DFT-PBEsol run on Sr₂CN₂F₂ (P3̄m1) finished: bulk modulus = 67 GPa
BEEF-vdW run on ScNi₄In (Cmmm) finished: density of states within about 0.2 eV of the Fermi level = 0.806 states/eV per atom
PET-MAD-S 1.6 (machine-learned potential) run on ordered Mg₀.₅Cd₀.₅O (Pmmn) (remark: without LO-TO splitting) finished: highest zone-center phonon = 521 cm⁻¹
SevenNet-0 (machine-learned potential) run on Mo₃W₂Ru (P4/mmm) finished: formation energy = 0.0 eV per atom
DFT-HSE06 run on In₄NSbPAs (Cm) finished: energy of mixing from In4NP2As and In4NSb2As in the Cm structure = -5.860 meV/atom
HISS run on C15 TaV₂ (Fd3̄m), -3% [110] uniaxial strain finished: volume = 15 Å³ per atom; vs measured: unstrained TaV2 (Fd-3m): volume = 15.29 Å³/atom (diffraction)
RPA@r2SCAN run on NiCuPb2 (P-3m1) finished: formation energy = 0.1 eV per atom
DFT-HSE06 run on Mg₂BeHg₃Se₃Te₃ (Cm) finished: volume = 29 Å³ per atom